When PdNiSi2 in Pmn21 (-4.5% uniaxial strain along [010]) is calculated with SevenNet-0 (machine-learned potential) (remark: doubtful: it relaxed to a cell whose proportions differ from the given one's by over 8%), the volume per atom is 13.5 Å³/atom.
We ran PET-MAD-S 1.6+D3(BJ) (machine-learned potential) on GaAlN₂ in P3m1 (+1.6% biaxial strain in the (0001) plane) and found that its volume per atom is 11.1 Å³/atom.
When Al₂PAs in R3m (+2% biaxial strain in the (0001) plane) is calculated with GFN1-xTB (tight binding), the volume per atom is 22.1 Å³/atom.
We ran PET-OMAD-S (machine-learned potential) on GeBiGaTe₄ in I4̄m2 and found that its volume per atom is 29.1 Å³/atom.
When ZnGeN2 in R3m (at 10 GPa) is calculated with vdW-DF-cx, the volume per atom is 11.2 Å³/atom. Experiment gives ZnGeN2 (Pna21) at ambient pressure a volume of 11.40 Å³/atom (diffraction).
When InGa4AlN6 in P3m1 is calculated with r2SCAN, the volume per atom is 11.9 Å³/atom.
We ran TPSS on cubic SrSnO₃ in Pm3̄m (-2% uniaxial strain along [111]) and found that its volume per atom is 13.5 Å³/atom. Experimentally, unstrained SrSnO3 (Pnma) has a volume of 13.13 Å³/atom (diffraction).
We ran GFN1-xTB (tight binding) on SnGeSi₄N₈ in Pm (-2.4% uniaxial strain along [100]) and found that its volume per atom is 11.6 Å³/atom.